Q: What does r2SCAN+SOC give for orthorhombic Zr₃HfCN₃ [Amm2] (with the lattice vectors of Zr₃NbCN₃)?
A: The DOS near EF (about ±0.2 eV) is 0.263 states/eV per atom.

Q: What does DFT (r2SCAN) give for tetragonal SrZn₂GaSi (strontium zinc gallium silicide) [I4mm]?
A: The lattice parameter a is 4.269 Å, the c-axis lattice parameter is 10.67 Å, the D_calc is 5.401 g/cm^3, the ⟨dNN⟩ is 2.668 Å, the shortest Ga nearest-neighbour distance is 2.485 Å and the maximum distance from Ga to its first-shell neighbors is 2.578 Å.

Q: What does DFT (PBEsol) give for hexagonal Ga₂AlN₃ (gallium aluminum nitride) [P6₃mc] (remark: without LO-TO splitting)?
A: The top zone-centre optical mode is 801 cm-1.

Task: estimate the PET-OMAD-S (machine-learned potential) result for β-Ga₂O₃ (-1.5% (010) biaxial strain).
Answer: atomic volume 10.4 Å3/atom
In the lab, unstrained Ga2O3 (C2/m) shows a volume of 10.44 Å³/atom (273 K, diffraction).

Task: estimate the vdW-DF-cx result for tetragonal intermetallic AgAl₄ [I4/mmm].
Answer: atomic volume 16.4 Å3/atom

Task: estimate the DD-RSH-CAM result for monoclinic LaTe₂ (lanthanum telluride) [C2/m].
Answer: calculated Eg 0.86 eV

Q: What does DFT (r2SCAN) give for WZ InP (+3% shear, axes [11-20] and [0001])?
A: The ΔE vs. the undeformed cell is 2.038 meV per atom and the shear stress σs is 0.844 GPa.

Task: estimate the HSE12s result for WSi [P213].
Answer: DOS near EF (about ±0.2 eV) 0.429 states/eV per atom

Q: What does CHGNet 0.3.0 (machine-learned potential) give for trigonal AgAlSe₂ (silver aluminum selenide) [P3m1] (uniaxial strain ε = -0.75% along [1-100])?
A: The atomic volume is 22.1 Å3/atom.
In the lab, unstrained AgAlSe2 (I-42d) shows a volume of 23.83 Å³/atom (diffraction).

Q: What does r2SCAN0 give for monoclinic ordered In₀.₅Al₀.₅S₀.₅Te₀.₅ [Pm] (+0.5% (001) biaxial strain)?
A: The calculated Eg is 2.02 eV.

Q: What does SCAN+rVV10 give for cubic Zr₃VO (zirconium vanadium oxide) [Pm-3m]?
A: The DOS near EF (about ±0.2 eV) is 0.719 states/eV per atom.

Task: estimate the hybrid DFT (HSE06) result for monoclinic Na₂ScAsS₄ [P2/m].
Answer: lowest zone-center optical phonon frequency (negative if imaginary) -118.6 cm-1

Task: estimate the DFT (LDA) result for cubic InPO₄ [F-43m].
Answer: bulk modulus B0 102 GPa
When InPO4 (Cmcm) is measured, the bulk modulus is 97 GPa (powder, synchrotron XRD in a diamond anvil cell).

Task: estimate the PET-OMAD-S (machine-learned potential) result for cubic ordered Hf₀.₇₅Ti₀.₂₅O₂ [P-43m] (remark: without LO-TO splitting).
Answer: top zone-centre optical mode 731 cm-1

Task: estimate the DFT (r2SCAN) result for monoclinic ordered Cd₀.₅Hg₀.₅S₀.₅Te₀.₅ [Cm] (remark: doubtful: the gap is so narrow that the bands may be inverted).
Answer: hole effective mass mh* harmonically averaged over directions 0.084 m_e

Q: What does r2SCAN+D3(BJ) give for Ti3TeS5 [Cm]?
A: The bulk modulus B0 is 40 GPa.

Q: What does PET-OMAD-S (machine-learned potential) give for cubic intermetallic Ti₆InSn [Pm-3]?
A: The atomic volume is 17.3 Å3/atom.

Q: What does hybrid DFT (HSE06) give for rhombohedral LaCuO₃ (+2.4% [11-20] uniaxial strain, lateral dimensions fixed) (remark: doubtful: the cells may differ in a second way, such as a distortion that only some of them made, so their differences needn't come from the stated change)?
A: The DOS near EF (about ±0.2 eV) is 0.104 states/eV per atom, the ΔE vs. the undeformed cell is -27.89 meV per atom and the σ (uniaxial, tension positive) is -4.811 GPa.

Q: What does DFT (PBEsol) give for AgNi2In [P63/mmc] (on the lattice of MgNi2In)?
A: The calculated Eg is 0.00 eV.

Task: estimate the DFT (LDA) result for Sc2BiGaO [P4/mmm].
Answer: DOS near EF (about ±0.4 eV) 0.678 states/eV per atom and ω_max(Γ) of the simulation cell 491.7 cm-1

Task: estimate the hybrid DFT (HSE06) result for orthorhombic HfTa₂Ge₂Si₄ [C222].
Answer: calculated Eg 0.00 eV

Task: estimate the DFT (PBEsol) result for AgHg2InSe4 [I-42m].
Answer: formation energy -0.29 eV/atom

Q: What does hybrid DFT (HSE06) give for tetragonal ZnSnP₂ (zinc tin phosphide) [P-4m2] (+1.6% biaxial (001) strain at constant perpendicular cell length)?
A: The calculated Eg is 1.25 eV.
In experiments on unstrained ZnSnP2 (chalcopyrite, I-42d), the band gap is 1.45 eV.

Q: What does TPSSh give for Cd2Sn2S3Se [R3m] (on the lattice of Pb2Sn2S3Se)?
A: The calculated smallest direct gap is 0.899 eV.